First-principles data

marcasite-type OsP2; DFT (r2SCAN); ρ 9.44 g/cc; energy above the convex hull of competing phases -129 meV per atom; cohesive energy Ec 5.57 eV/atom; vs experimental value: density = 9.531 g/cm³ (loellingite, 298 K)
CsPbBr3 (space group Cmcm); r²SCAN+rVV10; E_form -1.5 eV/atom
Ba2YNbO6 (space group I4/m); DFT (r2SCAN); maximum zone-center phonon frequency without the nonanalytic correction 793 cm^-1; position of the strongest Raman peak between 120 and 400 cm⁻¹ 376 cm^-1; dS/dΩ of the strongest Raman line within 120–400 cm⁻¹ 47.0 10⁻⁹ per cm and steradian; combined scattering efficiency of all Raman peaks from 120 to 400 cm⁻¹ (longitudinal optical phonons omitted) 110.6 10⁻⁹ per cm and steradian; area of the dominant Raman band in the 120–400 cm⁻¹ window normalised to the whole-spectrum area 15 %; vs experimental value: Ba2YNbO6 (Fm-3m): highest zone-centre phonon = 806 cm⁻¹ (powder, Raman)
LiNaS (space group P4/nmm, tetragonal); DFT (PBEsol); E_form -1.2 eV/atom